DFT results

[HSE] InSc6YSiN7 [P-1], intermediate pair configuration (remark: doubtful: it includes the strain energy of another functional's geometry): pair association energy (negative favors association) = -0.759 eV
[rVV10] Pt4SSe4Te3 [Pm], 2D sheet, layer count 2: cleavage energy = 0.64 J/m2
[GGA-PBEsol] BeAg2SnSe4 [I-4], (100) surface, 14.7 Å film: calculated band gap Eg = 0.00 eV
[r²SCAN] Ga2Pt9Ta [P4/mmm], neutral vacant platinum site (site 1 of 4), 24 atoms per supercell, pure elements as reference: E_form = 1.79 eV
[optB88-vdW] Pt4S4SeTe3 [Cm], bromine incorporated on the sulfur sublattice (site 1 of 3), site fraction 1/12: calculated electronic gap between occupied and empty levels = 0.000 eV
[r²SCAN] MoW5Ta6 [Immm], (010)-oriented surface, 6.8-Å-thick slab: surface energy per unit area = 3.17 J/m2
[GGA-PBEsol] GaAgScLa, (110)-oriented film, around 13 Å in thickness: a-axis lattice constant = 5.057 angstrom, b lattice parameter = 7.151 angstrom, mean nearest-neighbour distance = 2.921 angstrom, z_max − z_min of the atomic positions = 10.68 angstrom
[HSE] BiRhSe [P213], (001)-oriented surface, 9.4-Å-thick slab: calculated minimum direct energy gap = 0.551 eV
[DFT-LDA] baddeleyite-type hafnium dioxide, yttrium incorporated on the hafnium sublattice, 25% Y-doped (remark: doubtful: the moment doesn't fit the electron count, so bands are partly filled on this k-mesh): calculated widest DOS gap near the Fermi level EF = 4.056 eV, calculated electronic gap between occupied and empty levels = 0.000 eV; vs experiment: undoped HfO2 (P21/c): band gap 5.9 eV
[r²SCAN] PdSr2Ba [Cmcm], sodium incorporated on the strontium sublattice, site fraction 1/12: substitutional energy = 0.28 eV
[r²SCAN] LiAlSe2 (lithium aluminum selenide) [I-42d], germanium incorporated on the aluminum sublattice, 10% Ge-doped: net spin magnetisation per cell = 0.999 Bohr magnetons, maximum local spin moment = 0.170 Bohr magnetons
[r²SCAN] NaC (sodium carbide) [Immm]: calculated minimum direct energy gap = 3.819 eV